Calculated properties

[r2SCAN+rVV10] Cs6OTeBr2 in R3, No. 146: energy of formation = -1.5 eV/atom
[DFT (r2SCAN)] TlCrCl3 in C2/c, No. 15: energy of formation = -1.3 eV/atom
[r2SCAN+rVV10] Sr2EuPbO in P4/mmm, No. 123: energy of formation = -1.7 eV/atom
[DFT (r2SCAN)] alpha-LiAlH4 in P21/c: energy of formation = -0.2 eV/atom; vs measured: formation enthalpy -116.3 kJ/mol, or -0.2009 eV/atom (298.15 K)
[DFT-PBE] PrSi2 in I41/amd: energy of formation = -0.6 eV/atom; vs measured: PrSi2 (phase not stated): formation enthalpy -184.5 kJ/mol
[DFT (r2SCAN)] Cs2CdPdCl6 in Fm-3m, No. 225: energy of formation = -1.5 eV/atom
[DFT (r2SCAN)] Cs2CrO4 in P-3m1, No. 164: energy of formation = -2.1 eV/atom; vs measured: Cs2CrO4 (orthorhombic, Pnma): formation enthalpy -1429 kJ/mol
[r2SCAN+U] CaCo4O5 in R-3m, No. 166: energy of formation = -1.6 eV/atom
[DFT (r2SCAN)] Ca3La3Sb4 in I4mm, No. 107: energy of formation = -1.2 eV/atom
[DFT-PBE] YCu2O4 in C2/c, No. 15: energy of formation = -1.7 eV/atom
[DFT (r2SCAN)] GdIr2Ge2 in P4/nmm: energy of formation = -0.8 eV/atom
[DFT (r2SCAN)] ScCo3C in Pm-3m, No. 221: energy of formation = -0.2 eV/atom
[DFT-PBE] t-LiFeO2 in Pna21, No. 33: energy of formation = -1.7 eV/atom; vs measured: LiFeO2 (alloy, Fm-3m): formation enthalpy -750.7 kJ/mol, or -1.945 eV/atom (solution calorimetry)
[DFT-PBEsol] RbPbF3 in R3c: energy of formation = -2.5 eV/atom
[DFT (r2SCAN)] Rh4AgZn5 in P4/m, No. 83: energy of formation = -0.4 eV/atom
[r2SCAN+rVV10] Li4P2S6 in P-31m: energy of formation = -1.0 eV/atom
[hybrid DFT (HSE06)] LiBaSF in P4/nmm, No. 129: energy of formation = -2.6 eV/atom
[r2SCAN+U] NaBeTiCl7 in P-1, No. 2, without spin polarization: energy of formation = -1.8 eV/atom
[r2SCAN+rVV10] Cs2C12(C2O4) in P-1: energy of formation = -0.6 eV/atom
[DFT (r2SCAN)] TiTa2C2 in R-3m, No. 166: energy of formation = -0.9 eV/atom
[DFT (r2SCAN)] Sr2Ta3O9 in P4/mmm, No. 123: energy of formation = -3.2 eV/atom
[r2SCAN+rVV10] InTaS3I in P21/m, No. 11: energy of formation = -0.8 eV/atom
[hybrid DFT (HSE06)] Mg2TaN3 in C2/c, No. 15: energy of formation = -1.2 eV/atom
[r2SCAN+rVV10] KYTi2Te6 in P-31m: energy of formation = -1.1 eV/atom
[hybrid DFT (HSE06)] Cs2Cu4ClF11 in C2, No. 5: energy of formation = -1.9 eV/atom
[DFT-PBE] ErIrPtSi2 in P4/nmm: energy of formation = -1.1 eV/atom
[r2SCANh] K3Li(NO3)4 in R3, No. 146: energy of formation = -1.0 eV/atom
[r2SCAN+rVV10] RbPdTe in P4/nmm, No. 129: energy of formation = -0.6 eV/atom
[DFT (r2SCAN)] Cr3Ti3O8 in R-3m: energy of formation = -2.6 eV/atom
[DFT (r2SCAN)] KCrP2Se7 in C2, No. 5: energy of formation = -0.5 eV/atom
[r2SCAN+U] Ra2CrWO6 in I4/mmm, No. 139: energy of formation = -2.6 eV/atom
[r2SCAN+rVV10] LiAlGeSe4 in I-4: energy of formation = -0.8 eV/atom